[PBE+D3(BJ)] trigonal Cs₃SbAsI₉ (P3m1) (remark: doubtful: it includes the strain energy of another functional's geometry): formation energy referenced to the P-3m1 phases of Cs₃Sb₂I₉ and Cs₃As₂I₉ = -1.018 meV per atom
[DFT (PBEsol)] TaGe2 (P6222): E_f = -0.33 eV atom⁻¹
[DFT-LDA] tetragonal SnPb₂Se₃ (I4/mmm), (100) face, 4.3 Å thick layer: ionization potential (IP) = 5.02 eV
[MACE-MPA-0 (machine-learned potential)] tetragonal CdZnS₂ (P-4m2): formation energy referenced to the F-43m phases of CdS and ZnS = 16.83 meV per atom
[MACE-MPA-0 (machine-learned potential)] Sb2STe2, Zn substituting for Sb (5-fold site) in a sheet, 1 in 12: ΔE_sub = -0.21 eV
[DFT-LDA] orthorhombic Ag₂SO₄ (Fddd), (010) face, 5.7 Å thick layer (remark: doubtful: it includes the strain energy of another functional's geometry): surface energy γ = 0.60 J m⁻²
[DFT (PBE)] monoclinic Sn₂Pb₃S₂Se₃ (Cm), Sb_Pb center (site 1 of 3), 1 out of 9 (remark: doubtful: it includes the strain energy of another functional's geometry): ΔE_sub = 1.27 eV
[PW91] GaVC2 (P63mc) (remark: doubtful: it includes the strain energy of another functional's geometry): E_f = 0.33 eV atom⁻¹
[DFT-LDA] monoclinic ReNa₅O₆ (C2/m): calculated largest spacing between adjacent energy levels near the Fermi level = 2.145 eV, calculated energy of the lowest unoccupied state relative to the highest occupied state = 2.145 eV
[r2SCAN meta-GGA] monoclinic Ni₅Pt₃Si₈ (Cm), V_Si× center (site 2 of 6), 32-site supercell: D(E) averaged from about 0.4 eV below to about 0.4 eV above EF = 0.284 states/eV per atom
[SevenNet-0 (machine-learned potential)] beta-Si₃N₄ (P6₃/m), O_N center (site 2 of 2), 1 out of 24: ΔE_sub = -1.53 eV
[r2SCAN meta-GGA] trigonal WSiC₂ (P3m1): D(E) averaged from about 0.4 eV below to about 0.4 eV above EF = 0.276 states/eV per atom
[DFT (PBEsol)] cubic NbBiK₂O₆ (Fm-3m): E_f = -1.90 eV atom⁻¹
[DFT (PBEsol)] Al2GaNP2 (P3m1): lattice constant a = 3.644 Å, c-axis lattice parameter = 8.969 Å
[DFT (PBE)] orthorhombic ZnHgMgTe₃ (Imm2), (100) face, 4.5 Å thick layer (remark: doubtful: it includes the strain energy of another functional's geometry): surface energy γ = 0.22 J m⁻²
[PBE0] monoclinic Ta₂LuYO₈ (C2), Nb_Ta center (site 1 of 2), 1 out of 4: calculated largest spacing between adjacent energy levels near the Fermi level = 6.091 eV, calculated energy of the lowest unoccupied state relative to the highest occupied state = 6.091 eV
[PET-MAD-S 1.6 (machine-learned potential)] tetragonal AgCs₂SbI₆ (P4/mmm): E_f = -1.08 eV atom⁻¹
[HSE06@PBE] monoclinic Mo₂SSe₂Te (P2₁/m), 2D sheet, 2-layer-thick film: calculated E_gap = 1.80 eV
[HSEsol] monoclinic NiCoBr₄ (C2/m), 2D sheet, 2-layer-thick film: ionization potential (IP) = 7.24 eV
[HSE06 hybrid DFT] rhombohedral Sb₂SeTe₂ (R3m), 2D sheet, 3-layer-thick film: calculated E_gap = 0.24 eV [lab value: bulk Sb2SeTe2 (alloy, R-3m): band gap = 0.42 eV (98 K, FTIR)]
[DFT (PBE)] BiSbTe₃, V_Bi× center in a sheet, 20-atom simulation cell, with respect to the elemental phases: defect formation energy = 1.97 eV
[r2SCAN meta-GGA] cuprite Cu₂O, Hᵢ× center, 24-site supercell: cell spin magnetic moment = 0.969 μB, maximum local spin moment = 0.233 μB
[HSE06@PBE] hexagonal GaInSe₂ (P6₃mc), 2D sheet, 3-layer-thick film (remark: doubtful): electron affinity χ = 4.14 eV
[DFT-LDA] CuAu-I ordered GaInAs₂, V_Ga× center, 32-site supercell: calculated energy of the lowest unoccupied state relative to the highest occupied state = 0.000 eV